Formula; Space group; Case; Functional; Remark; Result; experiment
Nb3Ru3Ga2; R3m; -; GGA-PBEsol; -; formation energy -0.3 eV/atom; -
orthorhombic manganese iron germanide (MnFe2Ge3); Cmmm; -; BEEF-vdW; -; "density of states within about 0.2 eV of the Fermi level 0.668 states/eV per atom; spin polarisation near the Fermi level -42.25 %; largest spin moment on one atom 2.036 μB"; -
orthorhombic vanadium molybdenum germanide (V3MoGe8); Immm; -; PET-OMat-S (machine-learned potential); -; volume 15 Å³/atom; -
rhombohedral CaLaBiZrO6; R3; on the lattice of SrLaBiZrO6; r²SCAN; -; median energy of the optical transitions 7.456 eV; -
Ag5Ni3; P2/m; -; HSE03; -; density of states within about 0.2 eV of the Fermi level 0.410 states/eV per atom; -
rhombohedral Ga3AlNP3; R3m; -; PET-MAD-S 1.6 (machine-learned potential); -; bulk modulus 94 GPa; -
rhombohedral CdZn3S2Te2; R3m; -; Stillinger-Weber (force field); -; lowest optical phonon at the zone centre (negative if imaginary) 44.36 cm⁻¹; -
CaV2O6; C2/m; +2.4% biaxial strain in the (001) plane, other dimensions held; HSE; -; calculated band gap 4.5 eV; -
tetragonal FeRh2In intermetallic; P4/mmm; -; PBEsol+SOC; -; "density of states within about 0.2 eV of the Fermi level 0.839 states/eV per atom; largest spin moment on one atom 3.164 μB; largest orbital moment on one atom, in size 0.052 μB"; -
monoclinic Bi3GaS3Te3; Pm; +2.4% biaxial strain in the (001) plane; rev-vdW-DF2; -; "onset of strong absorption (10 per μm) 1.315 eV; reflectance at 589 nm 53.91 %; refractive index at 589 nm 5.127; extinction coefficient at 589 nm 2.637; refractive index at 193 nm 1.136; extinction coefficient at 193 nm 1.348"; -
trigonal Ge3Cl4Br2; P-3m1; -; SCAN+rVV10; -; formation energy -0.8 eV/atom; -
monoclinic benzene (C6H6); -; +3% biaxial strain in the (001) plane, other dimensions held; optB88-vdW; doubtful; hole mass (harmonic mean over directions) 3.107 m_e; -
CsRbTeSe; P3m1; -; PET-OMat-S (machine-learned potential); -; "shear modulus (Hill average) 5.27 GPa; Young's modulus (Hill average) 13.62 GPa; elastic constant C11 21.05 GPa; elastic constant C12 11.74 GPa; elastic constant C13 5.58 GPa; elastic constant C33 14.33 GPa"; -
IrPtCuAl3; Cmmm; -; PET-OMat-S (machine-learned potential); -; "shear modulus (Hill average) 38.77 GPa; Young's modulus (Hill average) 108.0 GPa; Poisson's ratio (Hill average) 0.392; longitudinal speed of sound in a polycrystal 4.559 km/s; transverse speed of sound in a polycrystal 1.920 km/s; elastic Debye temperature 268.2 K"; -
BaEu2Cu6Al3; C2/m; +3.6% biaxial strain in the (010) plane; HSE; -; "density of states within about 0.4 eV of the Fermi level 0.415 states/eV per atom; spin polarisation near the Fermi level -2.42 %; largest spin moment on one atom 6.987 μB"; -
triclinic Zn3STe2; P1; -; Stillinger-Weber (force field); doubtful: it relaxed to a cell whose proportions differ from the given one's by over 8%; bulk modulus 114 GPa; -
orthorhombic HfTeF2; Pmmn; -; GGA-PBEsol; -; volume 15 Å³/atom; -
tetragonal AuAg8 intermetallic; I4/mmm; -; GGA-PBEsol; -; formation energy 0.0 eV/atom; -
hexagonal U3RuRh2Sn3 intermetallic; P-6; +1.5% biaxial strain in the (0001) plane, other dimensions held; optB88-vdW; -; "density of states within about 0.2 eV of the Fermi level 1.631 states/eV per atom; spin polarisation near the Fermi level 83.04 %; largest spin moment on one atom 1.908 μB"; -
chalcopyrite CuBSe2; -; -; AM05; -; hole mass (harmonic mean over directions) 0.366 m_e; -
cubic magnesium molybdenum telluride (MgMo5Te8); F-43m; -; MACE-MPA-0 (machine-learned potential); -; "longitudinal speed of sound in a polycrystal 3.771 km/s; transverse speed of sound in a polycrystal 1.408 km/s; elastic Debye temperature 158.5 K"; -
Ga4Al2PSb5; R3; -; GGA-PBEsol; -; calculated band gap 0.0 eV; -
AuPd3; Cmmm; at 3 GPa; r²SCAN; -; volume 15 Å³/atom; -
Mg2GeO4; P-3m1; -; GGA-PBEsol; -; electron effective mass 0.37 m_e; -
rhombohedral titanium telluride (Ti3Te4); R-3; -; PET-OMat-S (machine-learned potential); without LO-TO splitting; highest zone-center phonon 264 cm-1; -
monoclinic C14H24Sn2; C2/m; on the lattice of C14H24Ge2; optB88-vdW; -; calculated smallest direct gap 4.597 eV; -
Ta3Mo5; Imm2; -; r2SCAN+rVV10; -; density of states within about 0.2 eV of the Fermi level 0.470 states/eV per atom; -
rhombohedral PtCo intermetallic; R-3m; on the lattice of PtRu; WC; -; "density of states within about 0.2 eV of the Fermi level 1.169 states/eV per atom; mean Fermi velocity 3.699 10⁵ m/s; spin polarisation near the Fermi level -66.18 %; largest spin moment on one atom 1.976 μB"; unstrained PtCo (CuAuI type, P4/mmm): ordered moment = 1.6 μB (for Co, ordered)
orthorhombic BaSrCdLaTe4; Imma; Imma order with 50% unlike pairs; SG4; doubtful: it includes the strain energy of another functional's geometry; energy relative to the P2/m order 1.631 meV/atom; -
SrMnAl6; P4/mmm; -; SCAN+rVV10; -; volume 20 Å³/atom; -
tetragonal pentaniobium trisilicide (Nb5Si3); I4/mcm; at 4 GPa; r²SCAN; -; volume 16 Å³/atom; Nb5Si3 (I4/mcm) at ambient pressure: volume = 16.03 Å³/atom (diffraction)
tetragonal ordered Si0.5Ge0.5S2; I-4; -1% biaxial strain in the (100) plane; SevenNet-l3i5 (machine-learned potential); -; volume 24 Å³/atom; -